Simulation summary

Within r²SCAN, orthorhombic Zr2O (#58) is found to have an enthalpy of formation of -1.96 eV/atom.
Within PBEsol, TiMnCoSn (R-3m) is found to have an enthalpy of formation of -0.29 eV/atom.
Within PBEsol, LuNiPb (P-62m) is found to have an enthalpy of formation of -0.43 eV/atom.
tetragonal In2Ra3O5Cl2 (#139) was studied in r²SCAN, where its enthalpy of formation equals -2.44 eV/atom.
Ni2GeF8 (C2/m) was studied in r2SCAN+rVV10, where its enthalpy of formation equals -2.32 eV/atom.
V2Be3Ge (P63/mmc) (no spin) was studied in r²SCAN, where its enthalpy of formation equals -0.34 eV/atom.
Within HSE06, rhombohedral NaAlC2N4 (#166) is found to have an enthalpy of formation of -0.42 eV/atom.
monoclinic I2O5 (#14) was studied in r2SCAN+rVV10, where its enthalpy of formation equals -0.29 eV/atom. Experimentally, it has a formation enthalpy of -158.1 kJ/mol (298 K).
Within HSE06, Ba2LaO2(AsO4) (Amm2) is found to have an enthalpy of formation of -2.57 eV/atom.
rhombohedral InZnLi3Ge2 (#160) was studied in r2SCAN+rVV10, where its enthalpy of formation equals -0.33 eV/atom.
CaCO3 (P213) was studied in r²SCAN, where its enthalpy of formation equals -2.38 eV/atom. As measured, CaCO3 (R-3c) has a formation enthalpy of -1210 kJ/mol (298 K).
Within r²SCAN, orthorhombic Ir2Lu7Te2 (#44) is found to have an enthalpy of formation of -1.00 eV/atom.
Within r²SCAN, monoclinic ReMnSr2O6 (#14) is found to have an enthalpy of formation of -2.50 eV/atom.
tetragonal Mn4NaO8 (#84) was studied in HSE06, where its enthalpy of formation equals -1.75 eV/atom.
cubic Ir4YLa (#216) was studied in r²SCAN, where its enthalpy of formation equals -0.80 eV/atom.
Within r2SCAN0, alpha-BeCl2 (#72) is found to have an enthalpy of formation of -1.67 eV/atom. Experimentally, BeCl2 (Ibam) has a formation enthalpy of -490 kJ/mol (powder, 298 K, reaction calorimetry).